Simulation summary

GGA-PBEsol gives CaMn2Ge2 (space group I4/mmm) a resistivity at room temperature with current parallel to a of 71 uOhm cm and a ρ_c(300 K) of 100 uOhm cm.
PBEsol with spin–orbit coupling gives TaRu3 (space group P-6m2) a resistivity at room temperature with current parallel to a of 16 uOhm cm and a ρ_c(300 K) of 44 uOhm cm.
GGA-PBEsol predicts that D019 Fe3Ga has a resistivity at room temperature with current parallel to a of 46 uOhm cm and a ρ_c(300 K) of 28 uOhm cm.
PBEsol with spin–orbit coupling gives WAlB MAB phase a resistivity at room temperature with current parallel to a of 14 uOhm cm, an electrical resistivity along the b axis at room temperature of 67 uOhm cm and a ρ_c(300 K) of 25 uOhm cm.
r²SCAN gives Sc2RuAg (space group P4/mmm) a resistivity at room temperature with current parallel to a of 18 uOhm cm and a ρ_c(300 K) of 7.0 uOhm cm.
PBEsol with spin–orbit coupling gives BaPt2Ga4 (space group Immm) a resistivity at room temperature with current parallel to a of 12 uOhm cm, an electrical resistivity along the b axis at room temperature of 24 uOhm cm and a ρ_c(300 K) of 28 uOhm cm.
r²SCAN predicts that CaCu2Ge2 (space group I4/mmm) has a resistivity at room temperature with current parallel to a of 12 uOhm cm and a ρ_c(300 K) of 7.3 uOhm cm.
r²SCAN gives Cu3Al (space group P63/mmc) a resistivity at room temperature with current parallel to a of 5.0 uOhm cm and a ρ_c(300 K) of 3.4 uOhm cm.
r²SCAN gives SrPd4B (space group Pnma) a resistivity at room temperature with current parallel to a of 12 uOhm cm, an electrical resistivity along the b axis at room temperature of 25 uOhm cm and a ρ_c(300 K) of 36 uOhm cm.
r²SCAN gives HoAu3Al7 (space group R-3c) a resistivity at room temperature with current parallel to a of 14 uOhm cm and a ρ_c(300 K) of 41 uOhm cm.
r²SCAN predicts that Sc3GeSe2 (space group Immm) has a resistivity at room temperature with current parallel to a of 21 uOhm cm, an electrical resistivity along the b axis at room temperature of 18 uOhm cm and a ρ_c(300 K) of 20 uOhm cm.
r²SCAN gives YNi2Ge2 (space group I4/mmm) a resistivity at room temperature with current parallel to a of 29 uOhm cm and a ρ_c(300 K) of 15 uOhm cm.
r²SCAN gives HoIrSn (space group P-62m) a resistivity at room temperature with current parallel to a of 80 uOhm cm and a ρ_c(300 K) of 34 uOhm cm.
r²SCAN gives ScRhSi (space group Pnma) a resistivity at room temperature with current parallel to a of 73 uOhm cm, an electrical resistivity along the b axis at room temperature of 31 uOhm cm and a ρ_c(300 K) of 48 uOhm cm.
PBEsol with spin–orbit coupling gives ThCu2Si2 (space group I4/mmm) a resistivity at room temperature with current parallel to a of 20 uOhm cm and a ρ_c(300 K) of 30 uOhm cm.
PBEsol with spin–orbit coupling gives antiperovskite SrPt3P a resistivity at room temperature with current parallel to a of 110 uOhm cm and a ρ_c(300 K) of 71 uOhm cm.
r²SCAN gives SrCuSn2 (space group Cmcm) a resistivity at room temperature with current parallel to a of 19 uOhm cm, an electrical resistivity along the b axis at room temperature of 88 uOhm cm and a ρ_c(300 K) of 16 uOhm cm.
r²SCAN gives epsilon-ZrH2 (space group I4/mmm) a resistivity at room temperature with current parallel to a of 16 uOhm cm and a ρ_c(300 K) of 15 uOhm cm.
r²SCAN gives SrNbO3 (space group Pnma) a resistivity at room temperature with current parallel to a of 11 uOhm cm, an electrical resistivity along the b axis at room temperature of 11 uOhm cm and a ρ_c(300 K) of 11 uOhm cm. Measurements on SrNbO3 (Pnma) find a resistivity of 38 μΩ cm (film, 295 K, van der Pauw).
PBEsol with spin–orbit coupling gives Ta3W (space group P4/mmm) a resistivity at room temperature with current parallel to a of 11 uOhm cm and a ρ_c(300 K) of 10 uOhm cm.
GGA-PBEsol predicts that MnRhBi3 (space group Cmmm) has a resistivity at room temperature with current parallel to a of 72 uOhm cm, an electrical resistivity along the b axis at room temperature of 100 uOhm cm and a ρ_c(300 K) of 130 uOhm cm.
r²SCAN gives MoIr3 (space group P63/mmc) a resistivity at room temperature with current parallel to a of 15 uOhm cm and a ρ_c(300 K) of 15 uOhm cm.
r²SCAN gives LaPdAg2 (space group Cmcm) a resistivity at room temperature with current parallel to a of 22 uOhm cm, an electrical resistivity along the b axis at room temperature of 61 uOhm cm and a ρ_c(300 K) of 19 uOhm cm.
r²SCAN predicts that Ca3Mg4Ga4 (space group Immm) has a resistivity at room temperature with current parallel to a of 31 uOhm cm, an electrical resistivity along the b axis at room temperature of 31 uOhm cm and a ρ_c(300 K) of 40 uOhm cm.
r²SCAN gives Er2MgGe2 (space group P4/mbm) a resistivity at room temperature with current parallel to a of 40 uOhm cm and a ρ_c(300 K) of 23 uOhm cm.
r²SCAN gives Sc5Bi4Te (space group I4/m) a resistivity at room temperature with current parallel to a of 24 uOhm cm and a ρ_c(300 K) of 25 uOhm cm.
r²SCAN predicts that SrNb4O6 (space group P4/mmm) has a resistivity at room temperature with current parallel to a of 27 uOhm cm and a ρ_c(300 K) of 790 uOhm cm.
r²SCAN predicts that YB4 (space group P4/mbm) has a resistivity at room temperature with current parallel to a of 24 uOhm cm and a ρ_c(300 K) of 13 uOhm cm. Experimentally, it has a resistivity of 28.5 μΩ cm (single crystal, in the basal plane, 298 K, as-grown) and a resistivity of 27 μΩ cm (single crystal, along c, 298 K, before annealing).
r²SCAN predicts that Ti2NbSi2 (space group P4/mbm) has a resistivity at room temperature with current parallel to a of 22 uOhm cm and a ρ_c(300 K) of 15 uOhm cm.
r²SCAN predicts that TiP-type HfP has a resistivity at room temperature with current parallel to a of 24 uOhm cm and a ρ_c(300 K) of 42 uOhm cm.
r²SCAN predicts that Sc4TiN5 (space group I4/mmm) has a resistivity at room temperature with current parallel to a of 26 uOhm cm and a ρ_c(300 K) of 52 uOhm cm.
PBEsol with spin–orbit coupling gives YPt2B2C (space group I4/mmm) a resistivity at room temperature with current parallel to a of 47 uOhm cm and a ρ_c(300 K) of 52 uOhm cm.